First-principles data

In2BAs2Sb [Imm2] / r2SCAN / density 5.761 g/cm³ / mean distance to the nearest neighbour 2.316 Å / lattice constant a 4.070 Å / lattice constant b 12.15 Å / lattice constant c 5.967 Å / mean distance from the In site to its 4 nearest neighbours 2.680 Å
Se5S3 [P1], under 2 GPa / r2SCAN+D3(BJ) / theoretical band gap 1.53 eV
LaLuS2 (lanthanum lutetium sulfide) [P4/mmm] / PBEsol / formation energy -2.01 eV/atom
LiBTiO4 [I-4] / r2SCAN / volume 10.7 Å³/atom
ZrHf2S5Se [Cm] / optB88-vdW / volume 22.7 Å³/atom
Au8SF6 [R-3] / r2SCAN / formation energy -0.53 eV/atom
Ir4SeS3F4 [R3m] / HSE06+D3 / density 8.606 g/cm³ / mean distance to the nearest neighbour 2.257 Å / lattice constant a 6.729 Å / lattice constant c 15.06 Å / mean distance from S to its 3 nearest neighbours 2.243 Å / mean distance from Se to its 3 nearest neighbours 2.356 Å
LaHfNbO6 (lanthanum hafnium niobium oxide) [P-31c], ε_biax = +1% in the (0001) plane, all other strains zero / HSE12+SOC / theoretical band gap 5.81 eV
Al6N2P2SbAs [P1] / PET-OMAD-S (machine-learned potential) / volume 17.7 Å³/atom
CdGeP2 [I-42d], using the CdGeAs2 cell parameters / r2SCAN / lowest optical phonon at the zone centre (negative if imaginary) 67.20 cm⁻¹
Ru-Ni-Cu-Al compound RuNiCu2Al4 [Pmmm] / HISS / theoretical band gap 0.00 eV
Y2Si3N6 [C2/m] / r2SCAN / density 4.186 g/cm³ / mean distance to the nearest neighbour 1.835 Å / lattice constant a 13.98 Å / lattice constant b 3.116 Å / lattice constant c 6.363 Å / β of the conventional cell 97.87 °
SnGe8Pb3 [Pmm2] / HSE06 / volume 28.2 Å³/atom
Pb3Sn2SeTe4 [I4mm], at 1.5 GPa / r2SCAN (remark: without LO-TO splitting) / highest zone-center phonon 127 cm-1
YNbO4 (yttrium niobium oxide) [Cmmm] / HSE06 / theoretical smallest direct gap 4.059 eV [measured: YNbO4 (C2/c): optical gap 4.3 eV (luminescence excitation spectrum)]
Sn2Ge3S2Te3 [Cm] / HSE06 / volume 26.9 Å³/atom
SnHf2S4Se2 [Cm] / vdW-DF-C09 (remark: doubtful: it includes the strain energy of another functional's geometry) / formation energy -1.27 eV/atom
Ti-Ag-Zn compound Ti4AgZn [P4/mmm] / r2SCAN / volume 16.6 Å³/atom
ordered Cd0.4Zn0.6O [R3m] / r2SCAN / volume 13.4 Å³/atom
Ga2InAsSb2 [Imm2], +4.5% uniaxial strain along [001] / PBEsol (remark: without LO-TO splitting) / highest zone-center phonon 222 cm-1
InGaP2 [P3m1], at 1.5 GPa / HSE06 / theoretical smallest direct gap 1.552 eV [measured: InGaP2 (alloy, F-43m) at ambient pressure: band gap 1.9 eV (295 K)]
ordered MgSe0.6Te0.4 [R3m] / MACE-MPA-0 (machine-learned potential) / shear modulus (Hill average) 15.37 GPa / Young's modulus (Hill average) 41.33 GPa / elastic constant C11 68.75 GPa / elastic constant C12 32.64 GPa / elastic constant C13 29.97 GPa / elastic constant C33 77.13 GPa
Ti-Ta compound Ti2Ta3 [C2/m] / r2SCAN / density of states within about 0.2 eV of the Fermi level 1.431 states/eV per atom
magnesiocoulsonite (V2MgO4), ε_[001] = +1.6%, uniaxial / rev-vdW-DF2+U (remark: not the ground state) / density of states within about 0.4 eV of the Fermi level 0.455 states/eV per atom / spin polarisation near the Fermi level 100 % / largest spin moment on one atom 1.896 μB [measured: V2MgO4 (Fd-3m): ordered moment 0.47 μB (for V, the component along c, at a low temperature, by neutron diffraction, on a single crystal)]
ScCoRhSi2 [I-4m2] / PBEsol / formation energy -0.95 eV/atom
LaAgSe2 (lanthanum silver selenide) [P2/m] / PBEsol / hole mass (harmonic mean over directions) 0.452 m_e / shear modulus (Hill average) 16.52 GPa / Young's modulus (Hill average) 44.49 GPa / Poisson's ratio (Hill average) 0.347 / longitudinal speed of sound in a polycrystal 3.396 km/s
Co-Ni-Zn compound CoNi2Zn3 [P4/mmm] / PBEsol (remark: without LO-TO splitting) / highest zone-center phonon 264 cm-1
Zr-Ti-Pt compound Zr2TiPt [P4/mmm], using the Zr2TiNi cell parameters / PBEsol+DMFT / theoretical band gap 0.00 eV
RbInS2 (rubidium indium sulfide) [I4/mcm] / PET-OMAD-S (machine-learned potential) / lowest optical phonon at the zone centre (negative if imaginary) 61.63 cm⁻¹
Sr4PbS5 (strontium lead sulfide) [I4/mmm], using the Sr4CaS5 cell parameters / WC / theoretical smallest direct gap 1.335 eV
FrRbAg2Te2 (francium rubidium silver telluride) [P-3m1], under 1.5 GPa / HISS / volume 34.8 Å³/atom
Ga2AgLiSe3Te [P1] / PBE0 / theoretical smallest direct gap 2.795 eV